{"formula": "Al4PbSSb4", "sg": "R3m, #160", "xc": "WC", "cell volume per atom [A^3/atom]": 31}
{"formula": "Sr4In6O12Te", "sg": "I-43m", "xc": "DFT (r2SCAN)", "cell volume per atom [A^3/atom]": 23}
{"formula": "HfN6Nb3Ta2", "sg": "P-6m2, #187", "xc": "PET-OMat-S (machine-learned potential)", "cell volume per atom [A^3/atom]": 11}
{"formula": "Nb7Pt4Ta", "sg": "I4mm, #107", "xc": "PET-OMat-S (machine-learned potential)", "cell volume per atom [A^3/atom]": 18}
{"formula": "Ba2Ca2Zn2Bi3As", "sg": "Cm", "xc": "DFT (PBEsol)", "cell volume per atom [A^3/atom]": 31}
{"formula": "Al5GaP6", "sg": "P-4m2, #115", "case": "under 2 GPa pressure", "xc": "DFT (PBEsol)", "cell volume per atom [A^3/atom]": 20}
{"formula": "AgCl2Cs", "sg": "R-3m, #166", "expt.": "AgCl2Cs (Cmcm): volume 29.84 Å³/atom (diffraction)", "xc": "hybrid DFT (HSE06)", "cell volume per atom [A^3/atom]": 50}
{"formula": "rocksalt CaO", "case": "under 4 GPa pressure", "expt.": "CaO (Fm-3m) at ambient pressure: volume 13.95 Å³/atom (298 K, diffraction)", "xc": "DFT (LDA)", "cell volume per atom [A^3/atom]": 13}